* HfAuZn2 (F-43m, no. 216), keeping the HfPdZn2 lattice: TM average DOS within approximately ±0.2 eV of the Fermi level 0.311 states/eV per atom, avg. Fermi velocity v_F 7.318 10⁵ m/s
* SrAlInSnO6 (R3): HSE06 heat of formation -2.24 eV atom⁻¹
* H2InI3Br2 (P1, no. 1): r2SCAN+D3(BJ) heat of formation -0.60 eV atom⁻¹
* KNa2SbO4 (I-42m, no. 121): LDA heat of formation -1.84 eV atom⁻¹
* GaSF (R3m, no. 160): rVV10 (remark: without LO-TO splitting) highest phonon wavenumber at q = 0 (without LO–TO splitting) 594 cm⁻¹
* MgSnO2 (I4mm): evGW0@r2SCAN calculated bandgap 3.47 eV
* fcc Pd, +1.6% (110) biaxial strain: AM05 average DOS within approximately ±0.2 eV of the Fermi level 2.227 states/eV per atom, avg. Fermi velocity v_F 2.951 10⁵ m/s, directionally averaged bare plasma frequency 7.395 eV, ⟨ρλ⟩ (orientational average) 4.162 10⁻¹⁶ Ω m², ΔE vs. the undeformed cell 6.195 meV per atom, average in-plane stress (tensile positive) 4.407 GPa; vs measured: unstrained Pd (Fm-3m): plasma energy = 6.5 eV (crystalline, Drude range up to 0.16 eV, damping 0.16 eV, optical)
* BeSiP2 (I-42d, no. 122): r2SCAN heat of formation -0.45 eV atom⁻¹
* LaInTe2 (R3m, no. 160): vdW-DF directional harmonic mean hole mass ⟨1/m_h*⟩⁻¹ 0.322 m₀
* CdIr2Sn2 (P-3m1, no. 164), (0001) plane strained biaxially by +3%, remaining dimensions unchanged: HSE06 average DOS within approximately ±0.2 eV of the Fermi level 0.369 states/eV per atom, ΔE vs. the undeformed cell 32.08 meV per atom, average in-plane stress (tensile positive) 8.122 GPa
* ordered Mg0.25Hg0.75S (I-42m, no. 121): HSE06 mean atomic volume 25.1 Å³ per atom
* Ba2MgS2I2 (I4/mmm, no. 139): PBEsol (remark: without LO-TO splitting) highest phonon wavenumber at q = 0 (without LO–TO splitting) 363 cm⁻¹
* LuInV2O8 (I-4, no. 82): PBEsol (remark: without LO-TO splitting) highest phonon wavenumber at q = 0 (without LO–TO splitting) 818 cm⁻¹
* BrCl (Cm, no. 8): r2SCAN+D3(BJ) highest Γ-point phonon frequency of the simulation cell 357.3 cm⁻¹
* MgSiO3 (C2/m): rigid-ion Morse (force field) mean atomic volume 10.2 Å³ per atom; vs measured: MgSiO3 (Pbca): volume = 10.41 Å³/atom (diffraction)
* Ti3Al (Pmmn, no. 59): PET-OMAD-S (machine-learned potential) K_0 111 GPa; vs measured: Ti3Al (P63/mmc): bulk modulus = 113 GPa
* Ba2Mg2As2O (P63/mmc, no. 194): HSE06 calculated bandgap 1.77 eV
* RbNaSn2Cl6 (R3, no. 146): PBEsol (remark: without LO-TO splitting) highest phonon wavenumber at q = 0 (without LO–TO splitting) 244 cm⁻¹
* CsMgTlF4 (I4mm): r2SCAN+D3(BJ) wavenumber of the lowest-lying optical phonon at the Brillouin zone centre (negative if imaginary) 44.68 cm⁻¹, ε_∞ (isotropic average) 2.720, isotropically averaged refractive index n(λ → ∞) 1.649, birefringence Δn (n_e − n_o) -0.051
* HfTi2N2 (Immm, no. 71): HSE06 mean atomic volume 12.2 Å³ per atom
* BaCu2AlS4 (I-42m, no. 121): TPSS (remark: doubtful: it includes the strain energy of another functional's geometry) heat of formation -0.96 eV atom⁻¹
* w-BN (P63mc, no. 186), +2.25% shear, axes [1-100] and [11-20]: optPBE-vdW ΔE vs. the undeformed cell 3.754 meV per atom, shear stress τ 8.870 GPa
* H4SnP2F2 (C2/m, no. 12), -1% (001) biaxial strain: r2SCAN+D3(BJ) mean atomic volume 14.2 Å³ per atom
* Sr3OTe2 (P-3m1): TM calculated direct band gap 1.610 eV
* KSrHf2O6 (P4/mmm): SevenNet-0 (machine-learned potential) wavenumber of the lowest-lying optical phonon at the Brillouin zone centre (negative if imaginary) -61.42 cm⁻¹
* FrKI2 (R-3m, no. 166), +1.5% (0001) biaxial strain: r2SCAN lattice constant a 5.346 Å, unit cell dimension c 25.98 Å, volumetric mass density 3.997 g/cm^3, mean NN distance 3.698 Å, shortest K–X distance (X in the first shell) 3.620 Å, largest K–ligand distance in the first coordination shell 3.620 Å
* InGa2AsSb2 (P3m1), -1.2% biaxial strain in the (0001) plane: r2SCAN mean atomic volume 28.4 Å³ per atom
* FeNi5 (P-6m2, no. 187): LDA magnetic moment 0.84 μ_B/atom
* TiSiC2 (P-4m2), at 10 GPa: PBEsol+DMFT largest long-lived d-shell local moment in the paramagnetic state 0.000 Bohr magnetons, highest instantaneous on-site magnetic moment of the d electrons 1.445 Bohr magnetons
* ordered Ga0.5Al0.5N (Pmmn, no. 59), -3% (100) biaxial strain: vdW-DF-C09 mean atomic volume 8.6 Å³ per atom
* Ba2Cu2STeSe (Cm), +2% biaxial strain in the (001) plane, other dimensions held: r2SCAN (remark: without LO-TO splitting) highest phonon wavenumber at q = 0 (without LO–TO splitting) 240 cm⁻¹
* NaSrCaInBr6 (R3, no. 146): r2SCAN (remark: without LO-TO splitting) highest phonon wavenumber at q = 0 (without LO–TO splitting) 189 cm⁻¹